DFT results

Within PBE, monoclinic KCu3S2 (space group C2/m) is found to have a calculated VBM–CBM gap of 0.42 eV. Measurements on it find a band gap of 1.46 eV (powder, UV-vis absorption). Within vdW-DF-cx, NaH (space group Fm-3m) is found to have a calculated VBM–CBM gap of 3.87 eV. monoclinic Bi2Mo2O9 (space group P21/c) was studied in B3LYP, where its calculated VBM–CBM gap equals 4.50 eV. Experimentally, it has a band gap of 3.1 eV. orthorhombic Bi2ZnB2O7 (space group Pba2) was studied in HSE06, corrected for spin-orbit coupling, where its calculated VBM–CBM gap equals 3.47 eV. When Bi2ZnB2O7 (phase not stated) is measured, the band gap is 3.03 eV. monoclinic GaTe was studied in r2SCAN0, where its calculated VBM–CBM gap equals 2.75 eV. In the lab, it shows a band gap of 1.66 eV (monoclinic layered, photoluminescence). Within HISS, kesterite-type Cu2ZnSnS4 (single point on the r2SCAN geometry) is found to have a calculated VBM–CBM gap of 1.81 eV. Within B3LYP, cubic SnTe (single point on the r2SCAN geometry) is found to have a calculated VBM–CBM gap of 0.76 eV. Experiment gives it a band gap of 0.3 eV (0 K). Within G₀W₀@r2SCAN, plus r2SCAN's shift by spin-orbit coupling, orthorhombic RbSb (space group P212121) (at the r2SCAN+rVV10 geometry) is found to have a calculated VBM–CBM gap of 1.41 eV. When it is measured, the band gap is 0.88 eV. Within HSE06, corrected for spin-orbit coupling, tetragonal BiOI is found to have a calculated VBM–CBM gap of 1.91 eV. In the lab, BiOI (P4/nmm) shows a band gap of 1.7 eV (matlockite, indirect, approximate value). Within PBEsol with its own U and V, tetragonal PdSe (space group P42/mbc) (single point on the r2SCAN geometry) is found to have a calculated VBM–CBM gap of 0.54 eV. Experiment gives PdSe (P42/m) a band gap of 0.2 eV (thermal gap). cubic Gd2O3 (space group Ia-3) was studied in vdW-DF-cx, where its calculated VBM–CBM gap equals 3.15 eV. In the lab, it shows a band gap of 5.6 eV. SrIn2O4 (space group Pnma) (on the r2SCAN structure) was studied in r2SCAN0, where its calculated VBM–CBM gap equals 4.58 eV. Experiment gives it a band gap of 3.67 eV (orthorhombic, powder, diffuse reflectance). Within r2SCAN0, orthorhombic Li2Mo2O5(SeO3)2 (space group Pmn21) (single point on the r2SCAN geometry) is found to have a calculated VBM–CBM gap of 4.66 eV. Within B3LYP, Tm2ZnS4 (space group Pnma) (remark: 4f levels left out) is found to have a calculated VBM–CBM gap of 3.81 eV. In the lab, it shows a band gap of 3.6 eV (olivine type). Within HSE06, Rb3Sb2Br9 (space group P-3m1) is found to have a calculated VBM–CBM gap of 2.50 eV. Experiment gives it an optical gap of 2.48 eV. Within HSEsol, O'3-NaNiO2 (space group C2/m) is found to have a calculated VBM–CBM gap of 2.05 eV.